ThNi intermetallic (space group Cmcm)
functional: DFT (r2SCAN)
V/N: 21.6 Å³ per atom
measured: ThNi (Pnma): volume = 21.84 Å³/atom (diffraction)

NaBaTeF (space group P4/nmm)
functional: r2SCAN+rVV10
V/N: 27.1 Å³ per atom

lutetium manganese germanide (LuMn2Ge2) (space group I4/mmm)
functional: DFT (r2SCAN)
V/N: 17.2 Å³ per atom

Sr2AlO3F (space group P4/nmm)
functional: DFT (r2SCAN)
V/N: 13.1 Å³ per atom